{"compound": "Cd2GaTaP4", "space_group": "Pmm2", "method": "PBEsol", "remark": "doubtful: the gap is so narrow that the bands may be crossed or inverted", "calculated minimum direct band gap [eV]": 0.351}
{"compound": "ordered W0.5Mo0.5S2", "space_group": "P-6m2", "method": "PBE0", "calculated minimum direct band gap [eV]": 2.672, "lab value": "W0.5Mo0.5S2 (alloy, P63/mmc): smallest direct gap 1.86 eV (300 K, A exciton transition energy, exciton binding not added)"}
{"compound": "zinc-blende GaN", "space_group": "F-43m", "method": "GW (G₀W₀@PBE)", "calculated minimum direct band gap [eV]": 2.924, "lab value": "band gap 3.3 eV (cubic)"}
{"compound": "BiSbSe3", "system": "freestanding sheet", "method": "PBE0@PBE", "calculated minimum direct band gap [eV]": 1.902}
{"compound": "Zn3SSeTe", "space_group": "P3m1", "system": "+1.5% biaxial strain in the (0001) plane", "method": "HSE06@PBE", "calculated minimum direct band gap [eV]": 1.130}
{"compound": "SnSSe", "space_group": "P3m1", "method": "r²SCAN", "calculated minimum direct band gap [eV]": 1.109}
{"compound": "ordered WS1.25Se0.75", "space_group": "Pm", "system": "Pm order with 45% unlike pairs", "method": "GW (G₀W₀@PBE)", "calculated minimum direct band gap [eV]": 1.645}
{"compound": "ordered Mg0.25Zn0.75O", "space_group": "P3m1", "system": "+1.5% uniaxial strain along [0001]", "method": "PBEsol0", "calculated minimum direct band gap [eV]": 3.499, "lab value": "Mg0.25Zn0.75O (alloy, P63mc): band gap 3.83 eV (film, optical absorption)"}
{"compound": "Cs2IBr", "space_group": "Fm-3m", "system": "-1.6% biaxial strain in the (001) plane", "method": "PBEsol0", "calculated minimum direct band gap [eV]": 5.885}
{"compound": "PbSi3C4", "space_group": "P3m1", "method": "PBEsol", "calculated minimum direct band gap [eV]": 1.208}
{"compound": "YScTa2O8", "space_group": "P2", "system": "+1.6% uniaxial strain along [010]", "method": "PBEsol", "calculated minimum direct band gap [eV]": 4.145}
{"compound": "ordered PbZr0.5Ti0.5O3", "space_group": "Pmm2", "method": "PBE", "calculated minimum direct band gap [eV]": 2.342}
{"compound": "Cd3In2GeO8", "space_group": "Cm", "method": "HSE06@PBE", "calculated minimum direct band gap [eV]": 1.511}
{"compound": "BaSrZrPbO6", "space_group": "Pmm2", "system": "on the lattice of BaSrTiPbO6", "method": "HSE03", "calculated minimum direct band gap [eV]": 3.740}
{"compound": "rutile TiO2", "system": "+2% uniaxial strain along [100]", "method": "HSEsol", "calculated minimum direct band gap [eV]": 3.326, "lab value": "unstrained TiO2 (rutile, P42/mnm): smallest direct gap 3.2 eV"}
{"compound": "rutile FeF2", "space_group": "P42/mnm", "method": "r²SCAN", "calculated minimum direct band gap [eV]": 1.223}